First-principles data

Q: What does SevenNet-0 (machine-learned potential) give for TiZr2 (#191) (remark: without LO-TO splitting)?
A: The highest zone-center phonon frequency is 141 cm-1.

Task: estimate the LDA result for 3R-MoSe2 (R3m) (-1% uniaxial strain along [11-20]) (remark: without LO-TO splitting).
Answer: highest zone-center phonon frequency 349 cm-1
Experiment gives MoSe2 (bilayer, P63/mmc) a highest zone-centre phonon of 354 cm⁻¹ (few layers, 2 layers, 4 K, near-resonant Raman).

Task: estimate the r²SCAN result for MgTiAuZn (#216) (remark: without LO-TO splitting).
Answer: highest zone-center phonon frequency 270 cm-1

Q: What does PET-MAD-S 1.6 (machine-learned potential) give for RbClF2 (#166) (remark: without LO-TO splitting)?
A: The highest zone-center phonon frequency is 453 cm-1.